Within RPBE, a neutral Al vacancy (11-fold site) in delta-Al3Ni2 [P-3m1] (30-atom cell, Ni-rich) (remark: doubtful: it includes the strain energy of another functional's geometry) is found to have a defect formation energy of 2.00 eV.
ZrTiN₂ [R-3m] was studied in DFT-LDA, where its volume per atom equals 10.3 Å³/atom.
The (001) surface of rutile HfO2 [P42/mnm] (8.0 Å film) was studied in DFT-LDA, where its VBM depth below vacuum equals 5.53 eV.
Neutral Liᵢ in SnGe₄Si [C2] (supercell size: 24 atoms, reference: pure elements) was studied in DFT (PBEsol), where its defect formation energy equals 0.08 eV.
Within r2SCAN+D3(BJ), Bi_{Se} (site 2 of 3) in Pt₃SSe₅ [R3] (20% Bi doping) is found to have a density of states N(E) averaged over approximately EF ± 0.4 eV of 0.273 states/eV per atom.
A neutral Sn interstitial in Si4Sn3Ge [P-43m] (32-atom cell, from the pure elements) was studied in PET-OMat-S (machine-learned potential), where its defect formation energy equals 2.49 eV.
Pb_{Li} in ilmenite lithium niobate (1 out of 8) was studied in DFT (PBEsol), where its net spin magnetisation per cell equals 1 Bohr magnetons and its maximum spin magnetic moment on a single atom equals 0.457 Bohr magnetons.
Within AM05, the (100) surface plane of HfNb₃Ti₂C₆ [C2/m] (film 6.6 angstroms in thickness) is found to have an E_vac − EF of 3.69 eV.
TiMoN₂ [P-6m2] was studied in DFT (PBE), where its volume per atom equals 9.9 Å³/atom.
Within HSE06 hybrid DFT, the (10-11) surface of GeS2 [P3221] (8.0 Å film) is found to have a CBM depth below vacuum of 5.29 eV.
Within DFT-LDA, the (110) surface plane of half-Heusler TiPtGe [F-43m] (film 4.2 angstroms in thickness) (remark: doubtful: the gap is so narrow that the bands may be crossed or inverted) is found to have a calculated minimum direct band gap of 0.271 eV.
Si substituting for Ga in Zr2Ga [I4/mcm] (1 in 8) was studied in PET-MAD-S 1.6 (machine-learned potential), where its substitution energy E_sub equals -0.77 eV.
The (110) surface of zinc-blende InSb [F-43m] (7.0 Å film) was studied in DFT (PBE), where its average nearest-neighbour interatomic distance equals 2.869 Å, its height difference between the highest and lowest nuclei in the film equals 5.237 Å and its separation of the closest pair of atoms equals 2.857 Å.
delafossite PdCoO2 [R-3m] was studied in AM05, where its calculated Eg equals 0.00 eV. Measurements on it find a band gap of 0 eV (delafossite, metallic, no gap).
Within DFT (PBE), Si₂GeO₆ [C2] is found to have a mixing enthalpy with respect to P3121 SiO₂ and P3121 GeO₂ of 6.807 meV atom⁻¹.
The (110) surface plane of TaCo₂Ag [Fm-3m] (film 8.5 angstroms in thickness) was studied in DFT (PBE), where its E_vac − EF equals 4.65 eV.
Within rSCAN, the (110) surface plane of KCl (potassium chloride) (film 13.3 angstroms in thickness) is found to have a CBM depth below vacuum of 1.03 eV. As measured, KCl (Fm-3m) has an electron affinity of 0.413 eV.
Within DFT (PBEsol), the (0001) surface of hcp Ru [P63/mmc] (17.0 Å film) is found to have an average nearest-neighbour interatomic distance of 2.600 Å, a height difference between the highest and lowest nuclei in the film of 14.73 Å and a separation of the closest pair of atoms of 2.566 Å.
GeSi₃ [C2] was studied in LAK, where its density of states N(E) averaged over approximately EF ± 0.4 eV equals 0.041 states/eV per atom.
Within DFT (PBEsol), the (11-20) surface of wurtzite ZnTe [P63mc] (6.5 Å film) is found to have a CBM depth below vacuum of 3.52 eV. When ZnTe (F-43m) is measured, the electron affinity is 3.5 eV (300 K).
Within PBE+D3(BJ), Cl_{S} (site 2 of 2) in Pt₂S₂SeTe [P3m1] (1 out of 8) is found to have a substitution energy E_sub of 0.47 eV.
A two-dimensional (2D) nanosheet of GeSb₂Se₂Te₂ [R3m] (1-layer) was studied in rVV10, where its average nearest-neighbour interatomic distance equals 2.908 Å, its thickness t measured between outermost atomic centres equals 11.03 Å and its a equals 4.176 Å.
Within DFT (PBEsol), a neutral As-on-Nb antisite (next to 2 As and 4 P) in Nb2AsP [Imm2] (36-atom cell) is found to have a density of states N(E) averaged over approximately EF ± 0.4 eV of 0.378 states/eV per atom.
Mn₃VAl₂B₄ [Cm] was studied in DFT-LDA (remark: doubtful: it includes the strain energy of another functional's geometry), where its formation energy from the elements equals -0.55 eV atom⁻¹.